formula	symmetry	experiment	theory	result
AlGa3As3Sb	Amm2	-	HSE06 hybrid DFT	aggregate compressional wave velocity VP 5.011 km/s; transverse acoustic velocity vT in polycrystalline form 2.938 km/s; Debye temperature from elastic wave velocities 334.4 K
SnAg2BaS4	I222	a = 6.854, b = 7.127, c = 8.117 Å (diffraction, on the paper's own axes), density = 5.022 g/cm³ (orthorhombic, X-ray density)	r2SCAN meta-GGA	unit cell dimension a 6.859 Å; b-axis length 7.230 Å; unit-cell edge length c 8.196 Å; ρ_calc 4.902 g/cc; ⟨dNN⟩ 2.537 Å